Calculated properties

| compound | symmetry | case | method | remark | result | experiment |
|---|---|---|---|---|---|---|
| Sc₂AlN₃ | I4/mmm | - | GW (G₀W₀@PBEsol) | - | computed VBM–CBM gap 1.37 eV | - |
| TiSn₂S₄Se₂ | - | sheet | WC | doubtful | E_vac − E_VBM 6.03 eV | - |
| Cs₂NiO₂ | I4/mmm | - | MACE-MPA-0 (machine-learned potential) | - | volume 27.5 Å³ per atom | - |
| monoclinic GaAlO3 | C2/m | -0.8% uniaxial strain along [100] | GGA-PBEsol | - | hole conductivity effective mass (directional harmonic mean) 4.020 m_0; strain energy per atom 0.326 meV/atom; axial stress under uniaxial loading (tensile positive) -1.288 GPa | - |
| TaNb₃ | Pm3̄n | - | GGA-PBEsol | - | lowest optical phonon frequency at Γ (imaginary shown as negative) 69.61 cm^-1 | - |
| GaSc₂BN₄ | P3m1 | - | GGA-PBEsol | - | hole conductivity effective mass (directional harmonic mean) 1.501 m_0 | - |
| Ta₂NbCo₉ | P3̄m1 | pressure: 2.5 GPa | revTPSS | - | computed VBM–CBM gap 0.00 eV | - |
| HgGeSe₂ | Pmn2₁ | (001) biaxial strain, ε = -1.2% | SCAN | doubtful: it relaxed to a cell whose proportions differ from the given one's by over 8% | volume 24.6 Å³ per atom | - |
| CoPdCu | P3̄m1 | - | PW91 | - | computed VBM–CBM gap 0.00 eV | - |
| TaWCo3Cu | R3m | +0.5% biaxial strain in the (0001) plane | MACE-MPA-0 (machine-learned potential) | - | volume 12.6 Å³ per atom | - |
| SiO2 | P6222 | - | rSCAN | doubtful: it includes the strain energy of another functional's geometry | relative energy vs. the P3121 polymorph 10.21 meV/atom | - |
| NbW₂Mo | Pm | - | PET-MAD-S 1.6 (machine-learned potential) | - | ΔE_f -0.04 eV atom⁻¹ | - |
| LaMn₉Si₂ | I4₁/amd | - | GGA-PBE | - | unit-cell parameter a 9.935 Å; c 6.348 Å | - |
| SrIn2Si2 | I4/mmm | - | PBE+D3(BJ) | doubtful: it includes the strain energy of another functional's geometry | ΔE_f -0.12 eV atom⁻¹ | - |
| CeFeCoGe₂ | I4̄m2 | (001) biaxial strain, ε = +1% | GGA-PBEsol | - | perpendicular strain ε_⊥ along the (001) normal -0.875 % | - |
| pyrochlore Cd₂Os₂O₇ | - | -3% uniaxial deformation along [111], cell otherwise fixed | r²SCAN | - | computed VBM–CBM gap 0.00 eV | unstrained Cd2Os2O7 (pyrochlore, Fd-3m): band gap = 0.08 eV (resistivity) |
| Cs3RbF4 | Cmmm | - | PET-MAD-S 1.6 (machine-learned potential) | without LO-TO splitting | ω_max(Γ) 240 cm^-1 | - |
| SnSiS₄ | P4̄m2 | - | DFT-LDA | - | B_0 38 GPa | - |
| Ni₆Si₂Ge | P6̄ | - | PET-OMat-S (machine-learned potential) | - | VRH shear modulus G 57.39 GPa; Young's modulus (Voigt–Reuss–Hill average) 155.3 GPa; stiffness matrix element C11 298.0 GPa; stiffness matrix element C12 146.6 GPa; stiffness matrix element C13 169.3 GPa; stiffness matrix element C33 162.1 GPa | - |
| Co | Fmmm | - | LDA (VWN) | not the ground state | magnetization M 0.00 Bohr magnetons per atom | Co (P63/mmc): saturation moment per atom = 1.7 μB (0 K) |
| W3MoO12 | P4mm | - | GGA-PBEsol | - | unit-cell parameter a 5.321 Å; c 7.877 Å; ρ_calc 6.252 g/cm³; mean nearest-neighbour (NN) spacing 1.826 Å; shortest Mo–neighbor distance in the first coordination shell 1.734 Å; maximum first-shell Mo–neighbour separation r_max 1.893 Å | - |
| AlN | - | +2.4% shear, axes [0001] and [112̄0] | r²SCAN | - | electron band mass 0.31 m_0 | - |
| Ti4Hf4CN7 | Amm2 | on the lattice of Ti4V4CN7 | GGA-PBE | - | mean density of states in a window of roughly ±0.4 eV centred on E_F 0.270 states/eV per atom | - |
| GaAlSb2 | P-4m2 | - | GGA-PBE | without LO-TO splitting | ω_max(Γ) 315 cm^-1 | - |